{"compound": "Cd2Mg3S3Se3Zn", "space_group": "Cm", "system": "-1.5% uniaxial strain along [010]", "method": "PBE", "hole effective mass mh* harmonically averaged over directions [m_e]": 0.415, "strain energy per atom [meV/atom]": 1.031, "uniaxial tensile stress (negative in compression) [GPa]": -0.818}
{"compound": "CdI2-type Br2Mg", "system": "+0.5% biaxial strain in the (0001) plane", "method": "PBE+D3(BJ)", "volume per atom [Å^3/atom]": 26.5}
{"compound": "β-tridymite SiO2", "space_group": "P63/mmc", "system": "-0.8% biaxial strain in the (10-10) plane", "method": "PBE", "volume per atom [Å^3/atom]": 17.5, "measured": "unstrained SiO2 (P63/mmc): volume 15.23 Å³/atom (diffraction)"}
{"compound": "ordered W0.375Mo0.625", "space_group": "Cmm2", "method": "r2SCAN", "formation energy per atom [eV per atom]": 0.01}
{"compound": "GaO3Sc", "space_group": "R3c", "system": "on the lattice of ScAlO3", "method": "PBE", "mean nearest-neighbour distance [angstrom]": 1.931, "avg. NN distance at the Ga site (6 neighbors) [angstrom]": 1.978}
{"compound": "N2SiZn", "space_group": "P-6m2", "method": "LDA", "volume per atom [Å^3/atom]": 11.2}
{"compound": "Al11Nb2Ti3", "space_group": "P4mm", "method": "PET-MAD-S 1.6 (machine-learned potential)", "remark": "without LO-TO splitting", "ω_max(Γ) [cm^-1]": 362}
{"compound": "Cd3PBi", "space_group": "Cmme", "method": "PET-OMAD-S (machine-learned potential)", "volume per atom [Å^3/atom]": 25.8}